Within PBEsol, B2 IrY in Pm3̄m is found to have a spin moment per Ir atom of 0.00 μB.
Experimentally, SmS (Fm-3m) has a band gap of 0.2 eV (4f-5d transition, approximate). Within HSEsol, NaCl-type SmS (4f electrons not frozen in the core) is found to have a calculated bandgap energy of 0.00 eV.
In experiments on USi3 (Pm-3m), the volume is 16.36 Å³/atom (diffraction). Within SCAN, USi₃ in Pm3̄m is found to have a volume per atom of 15.7 Å3/atom.
In the lab, Mn4Be3Si3O12S (P-43n) shows a bulk modulus of 111 GPa (helvite, single crystal, single-crystal compression). helvite (Mn₄Be₃Si₃O₁₂S) was studied in r2SCAN+D4, where its bulk elastic modulus equals 124 GPa.
Experimentally, KSb (P21/c) has a band gap of 0.9 eV. Within MS2, KSb in P2₁/c is found to have a calculated bandgap energy of 0.95 eV.
Within MS2, CdCl2-type NiCl₂ is found to have a magnetic moment of 0.67 μB/atom.
In the lab, AlTaNi2 (Fm-3m) shows a = 5.96 Å. AlTaNi₂ in Fm3̄m was studied in PBEsol, where its lattice parameter a equals 5.919 angstrom.
In the lab, ThO2 (Fm-3m) shows a formation enthalpy of -1228 kJ/mol (298 K). fluorite ThO₂ was studied in r2SCANh, where its heat of formation equals -4.23 eV/atom.